DFT results

Q: What does PBEsol give for a neutral vacant oxygen site (2-fold site) in Cu2MnO5 (C2/m) (supercell of 32 atoms) (remark: doubtful: two programs disagree under PBEsol)?
A: The maximum site-projected spin moment is 1.755 Bohr magnetons.

Q: What does PBEsol give for the (11-20) surface of Sr2LaTe3 (P-3m1) (9.2 Å film)?
A: The E_vac − E_F is 2.9 eV.

Task: estimate the r2SCAN+D3(BJ) result for the CuPd2Sc3(1 1 0) surface (P4/mmm) (6.9-Å-thick slab).
Answer: density of states within about 0.2 eV of the Fermi energy 0.756 states/eV per atom

Q: What does PET-OMat-S (machine-learned potential) give for the neutral mercury self-interstitial in Hg5S6Zn (P3m1) (36-atom supercell, elemental reference states)?
A: The E_f is 1.3 eV.

Q: What does r2SCAN give for Zn substituting for Mn in AlB2-type MnB2 (P6/mmm) (1 in 8)?
A: The density of states within about 0.4 eV of the Fermi energy is 0.169 states/eV per atom, the DOS spin polarization near E_F is -4.87 %, the total magnetic moment per cell is 4.539 Bohr magnetons and the maximum site-projected spin moment is 3.338 Bohr magnetons.

Task: estimate the HSE06 result for the AsCa2MgP(1 0 0) surface (Cmc21) (8.4-Å-thick slab).
Answer: average nearest-neighbour interatomic distance 2.647 angstrom, geometric slab thickness excluding atomic radii 6.626 angstrom and min. internuclear distance 2.488 angstrom

Task: estimate the r2SCAN+rVV10 result for a neutral vacant arsenic site in As2Ni4Y (P42/mnm) (28-atom supercell, elemental reference states) (remark: doubtful: it includes the strain energy of another functional's geometry).
Answer: E_f 3.2 eV

Q: What does PBEsol give for the (010) surface of Mo2Si3Ge (Amm2) (6.8 Å film)?
A: The specific surface energy is 2.3 J/m².

Task: estimate the MS-B86bl result for the CuGaLaNi(11-20) surface (R3m) (8.4-Å-thick slab) (remark: doubtful: it includes the strain energy of another functional's geometry).
Answer: specific surface energy 1.2 J/m²

Task: estimate the LAK result for a neutral Mn vacancy in CaMg2MnSe4 (Fmmm) (32-atom cell).
Answer: total magnetic moment per cell 3 Bohr magnetons and maximum site-projected spin moment 4.428 Bohr magnetons

Q: What does r2SCAN give for germanium on the silver site (4-fold site) in Ag6O8SSi (I41/amd) (substitution level 1/12)?
A: The lattice constant a is 6.936 angstrom, the unit cell dimension c is 18.41 angstrom, the average distance from the dopant site to its 4 nearest neighbors is 2.400 angstrom and the relative change in volume per atom is 2.026 %.

Q: What does RS-DDH give for selenium on the oxygen site (next to 4 Gd) in pyrochlore Gd2O7Sn2 (substitution level 1/28)?
A: The computed widest band gap in the vicinity of the Fermi level is 4.070 eV, the computed energy gap between occupied and unoccupied states is 4.070 eV, the total magnetic moment per cell is 56 Bohr magnetons and the maximum site-projected spin moment is 6.925 Bohr magnetons.
In experiments on undoped Gd2O7Sn2 (Fd-3m), the band gap is 4.9 eV (experimental value quoted from Pei et al.).